Calculated properties

rhombohedral PON (space group No. 155); DFT (r2SCAN); formation energy per atom -1.2 eV atom⁻¹ [experiment: PON (alloy, I-42d): formation enthalpy = -371.7 kJ/mol (298 K, high-temperature solution calorimetry in sodium molybdate melt)]
orthorhombic TaCu3Te4 (space group No. 42); DFT (r2SCAN); V/N 27 Å^3/atom
Rb3HgO(PO4) (space group Cm); DFT (r2SCAN); modulus of rigidity 5 GPa; Young's modulus E 12 GPa
rhombohedral BiNaS2 (space group No. 166), (10-17) surface plane; DFT (r2SCAN); surface energy γ 0.4 J m⁻²
CuAlTeSe (space group I212121); r2SCAN+rVV10; mass density 5.13 g/cm^3; decomposition energy (negative if stable) 25 meV/atom; cohesion energy 3.80 eV atom⁻¹
monoclinic NbCo2La3O9 (space group No. 14); r2SCAN+U; formation energy per atom -3.0 eV atom⁻¹
triclinic TiLi2S3 (space group No. 2); HSE06, on the structure from r2SCAN, of the electrons alone, at long wavelengths; index of refraction calculated with HSE06 2.788; Δn (HSE06) 0.536
La3BiO2Se (space group R3m); hybrid DFT (HSE06); calculated lowest direct bandgap 0.91 eV; calculated E_g (with SOC) 0.00 eV
rhombohedral Sn16AuBa2 (space group No. 166); DFT (r2SCAN); V/N 37 Å^3/atom
rhombohedral Tb12P3Se10 (space group No. 146), wavelength: 555, thickness: 200; DFT (r2SCAN); red–green coordinate a* 21; b* color value (+ yellow, − blue) -18; CIELAB chroma C*_ab 27; solar absorptance of a flat surface 53 %; visible light transmittance of a film 200 nm thick 9 %; spectral bandwidth of optical hyperbolicity 0.00 eV
GdFeCoNi3 (space group Amm2); DFT (r2SCAN); mass density 8.92 g/cm^3; decomposition energy (negative if stable) 96 meV/atom; cohesion energy 4.75 eV atom⁻¹; total density of states (TDOS) at E_F 0.62 per eV per atom
AgBiSe2 (space group Fd-3m), temperature: 300; Boltzmann equation in PET-MAD, on a structure that the potential relaxed and DFT didn't; MLIP-BTE average phonon linewidth normalized by frequency at room temperature 20.49 %
hexagonal TaMgN2 (space group No. 194); G0W0 from r2SCAN; G0W0 quasiparticle lifetime of electrons 2 eV above the Fermi level 0.9 fs; electron IMFP at 2 eV (G0W0) 0.5 nm; electron IMFP at 5 eV (G0W0) 0.6 nm; G0W0 hole lifetime at 2 eV 5.8 fs; inelastic mean free path (IMFP) of 2 eV holes from G₀W₀ 1.5 nm
Ca4SnO5 (space group I4); r2SCAN+rVV10; V/N 14 Å^3/atom
RaPbGe (space group Pnma); hybrid DFT (HSE06); calculated lowest direct bandgap 0.78 eV
orthorhombic NiFeB2 (space group No. 31); DFT (r2SCAN); formation energy per atom -0.2 eV atom⁻¹
ScIr3B (space group Pm-3m); r2SCAN+rVV10; total magnetic moment per atom 0.0 μB per atom
monoclinic Tm11S14 (space group No. 12); DFT (r2SCAN) (remark: 4f moments left out); total magnetic moment per atom 0.0 μB per atom
cubic RuMo6Ge (space group No. 200); DFT (r2SCAN) (remark: the magnetic order is undecided); largest local moment 0.21 μB; J_s 0.04 T; absolute spin polarisation at the Fermi level 22 %; E(lowest non-FM order) − E(FM) 3 meV per magnetic atom
tetragonal WMn2ZnN4 (space group No. 111); hybrid DFT (HSE06); formation energy per atom -0.4 eV atom⁻¹
cubic AlLa3O (space group No. 221); r2SCAN+rVV10; total magnetic moment per atom 0.0 μB per atom
rhombohedral YAlB2O6 (space group No. 148); DFT (r2SCAN); fully quasi-harmonic mean linear thermal expansivity at room temperature computed with r2SCAN 4.6 ppm/K; percentage of the positive CTE contribution offset by negative-Grüneisen modes at room temperature (r2SCAN) 6 %; ratio of lattice thermal conductivity to coefficient of linear thermal expansion at room temperature (r2SCAN) 2.58 MW/m
orthorhombic ZnTeO4 (space group No. 65); DFT (r2SCAN); decomposition energy (negative if stable) 26 meV/atom
trigonal PtYSbO6 (space group No. 149); DFT-PBEsol; mass density 7.31 g/cm^3; decomposition energy (negative if stable) -3 meV/atom